Simulation summary

Q: What does HSE06 give for BaLi2SiTe4 in I-42m?
A: The V/N is 32 Å³ per atom.

Q: What does r²SCAN give for the Al2Ir3Ti (10-12) surface in P-3m1?
A: The E_vac − EF is 4.9 eV.

Q: What does r²SCAN give for Al4Ge2NiY2 in I4/mmm?
A: The bulk elastic modulus is 97 GPa.

Task: estimate the r²SCAN+D4 result for Y4TeS2 in R-3m.
Answer: shear modulus 41 GPa and elastic modulus (E) 104 GPa

Q: What does r²SCAN give for Ta7Nb8C16Te in P-1 (no spin)?
A: The density ρ is 10.65 g/cm3, the E_coh is 7.67 eV per atom and the DOS at the Fermi level is 0.297 per eV per atom.

Task: estimate the HSE06 result for CdGeTe4Tl2 in I-42m.
Answer: net magnetic moment μ 0.0 μ_B/atom

Q: What does GGA-PBEsol give for C3NbTi2 in Pnma?
A: The density ρ is 6.04 g/cm3, the decomposition energy (negative if stable) is 0 meV/atom and the DOS at the Fermi level is 0.28 per eV per atom.

Q: What does GGA-PBEsol give for CsCl-type RuSc (remark: with most of the surface rearranged)?
A: The Wulff-averaged surface energy is 2.08 J/m^2, the equilibrium morphology flatness is 1, the elongation of the Wulff polyhedron is 1, the Wulff crystal sphericity is 0.97 and the formation energy of a 5 nm nanoparticle is -0.239 eV per atom.

Q: What does GGA-PBEsol give for InNSc2 in P6_3/mmc?
A: The E_form is -1.3 eV per atom.

Q: What does r²SCAN give for the BiO9Ta3 (10-1) surface in P2_1/m?
A: The surface energy σ is 0.8 J/m^2.

Q: What does a hybrid's calculation of manganese's light (HSE06 ΔSCF on r²SCAN+U's structure, scaled to measurement) give for LiMg6ScO8 in P4/mmm?
A: The Eem(Mn²⁺) is 1.629 eV.

Task: estimate the the Bethe-Salpeter equation (on r²SCAN's bands) result for Al3GaN4 in Pm.
Answer: S1 exciton binding energy (BSE) 0.177 eV, energy separation from S1 to the first bright excitonic state 0.000 meV, energy difference ΔE between the first non-dark singlet state and the lowest singlet state 0.000 meV, total oscillator strength per unit volume of the lowest-energy bright exciton 0.47 per nm³ and oscillator strength of the first bright exciton along its strongest polarization direction 1.4 per nm³

Task: estimate the r²SCAN+rVV10 result for the Li2MgS4Sn (230) surface in Pmn2_1.
Answer: surface energy σ 0.5 J/m^2

Task: estimate the r²SCAN result for the (131) surface of Sc3Sb2Se in C2/m.
Answer: surface energy σ 0.5 J/m^2

Q: What does r²SCAN give for the La5N4 (013) surface in Immm?
A: The surface energy σ is 0.9 J/m^2.

Task: estimate the r²SCAN result for FeSi-type SbZr.
Answer: V/N 23 Å³ per atom